Relaxed structures from a DFT study of InSb (F-43m) with N on 1.56% of the Sb sites (2.3×10²⁰ cm⁻³); periodic array of neutral dopants, at the undoped r2SCAN+rVV10 lattice

They can include metastable forms, forms that only their symmetry keeps from distorting, and reference structures, such as a clean host or a free molecule. Many lattices were held, and may come from another functional.

A doped cell (64 In, 1 N and 63 Sb atoms), relaxed in r2SCAN on the undoped crystal's lattice:
128
Lattice="0 13.0415 13.0415 13.0415 0 13.0415 13.0415 13.0415 0" pbc="T T T"
In 6.521 6.521 0
In 13.049 13.034 0.02
In 3.208 3.252 0.053
In 9.789 9.834 0.053
Sb 4.887 4.883 1.638
Sb 8.158 8.154 1.638
Sb 1.524 1.642 1.737
Sb 11.4 11.518 1.737
In 6.519 3.251 3.27
In 3.208 6.468 3.269
In 9.79 6.523 3.27
In 6.574 9.834 3.269
In 13.049 9.801 3.253
In 16.282 13.034 3.253
In 10.095 13.356 3.575
In 12.727 15.988 3.575
Sb 4.871 1.63 4.891
Sb 1.524 4.784 4.879
Sb 8.15 4.891 4.891
Sb 4.891 8.151 4.869
Sb 11.411 8.17 4.891
Sb 8.257 11.518 4.879
Sb 14.565 11.518 4.902
N 11.411 14.672 4.891
In 12.727 13.356 6.207
In 10.095 15.988 6.207
In 6.519 0.009 6.512
In 9.78 3.261 6.522
In 6.516 6.526 6.515
In 13.032 6.523 6.512
In 3.265 9.776 6.515
In 9.773 9.801 6.528
In 16.249 9.834 6.513
In 6.541 13.034 6.528
In 16.282 16.31 6.528
In 13.049 19.542 6.528
Sb 11.423 11.518 8.044
Sb 8.257 14.683 8.044
Sb 14.565 14.66 8.044
Sb 11.4 17.826 8.044
Sb 4.889 4.889 8.15
Sb 1.629 8.149 8.15
Sb 8.152 8.153 8.15
Sb 14.664 8.154 8.144
Sb 4.893 11.413 8.15
Sb 17.929 11.419 8.144
Sb 8.15 1.63 8.151
Sb 11.411 4.891 8.151
In 13.033 9.834 9.728
In 16.249 13.05 9.728
In 6.574 16.294 9.728
In 9.789 19.509 9.728
In 9.79 0.009 9.783
In 13.032 3.251 9.783
In 3.26 6.52 9.781
In 9.787 6.526 9.786
In 16.302 6.521 9.781
In 6.521 9.781 9.781
In 19.562 9.781 9.781
In 3.265 13.047 9.786
In 9.773 13.034 9.761
In 13.049 16.31 9.761
In 19.557 16.296 9.786
In 13.036 22.818 9.786
Sb 11.411 1.63 11.43
Sb 8.152 4.889 11.413
Sb 14.664 4.883 11.415
Sb 4.891 8.151 11.411
Sb 11.433 8.151 11.411
Sb 17.932 8.151 11.411
Sb 1.629 11.413 11.413
Sb 8.152 11.413 11.409
Sb 14.664 11.419 11.408
Sb 21.2 11.419 11.415
Sb 17.932 14.65 11.411
Sb 4.891 14.694 11.411
Sb 11.411 14.672 11.392
Sb 8.158 17.925 11.408
Sb 14.67 17.931 11.409
Sb 11.389 21.192 11.411
In 6.521 6.52 13.042
In 3.26 9.781 13.042
In 9.787 9.776 13.037
In 16.302 9.781 13.042
In 6.516 13.047 13.037
In 13.032 13.051 13.04
In 9.79 16.293 13.04
In 16.307 16.296 13.037
In 13.036 19.567 13.037
In 13.033 6.468 13.094
In 19.615 13.05 13.094
In 22.815 16.31 13.061
Sb 8.152 8.149 14.673
Sb 14.664 8.147 14.679
Sb 4.889 11.413 14.673
Sb 11.411 11.411 14.671
Sb 17.935 11.419 14.679
Sb 8.15 14.671 14.671
Sb 14.672 14.672 14.671
Sb 11.411 17.933 14.671
Sb 17.934 17.931 14.673
Sb 14.67 21.194 14.673
Sb 11.423 4.784 14.778
Sb 21.299 14.66 14.778
In 13.032 9.779 16.311
In 9.78 13.041 16.301
In 16.304 13.051 16.311
In 13.042 16.303 16.301
In 19.582 16.31 16.294
In 22.815 19.542 16.294
In 16.307 19.567 16.308
In 19.557 22.818 16.308
Sb 11.411 8.132 17.932
Sb 8.15 11.411 17.932
Sb 14.672 11.411 17.932
Sb 11.411 14.672 17.932
Sb 17.951 14.672 17.932
Sb 21.299 17.826 17.944
Sb 14.672 17.933 17.932
Sb 17.932 21.192 17.954
In 9.79 9.779 19.553
In 13.042 13.041 19.563
In 16.304 16.293 19.553
In 19.615 19.509 19.554
Sb 11.411 11.411 21.193
Sb 14.672 14.671 21.193
Sb 17.935 17.925 21.185
Sb 21.2 21.189 21.185
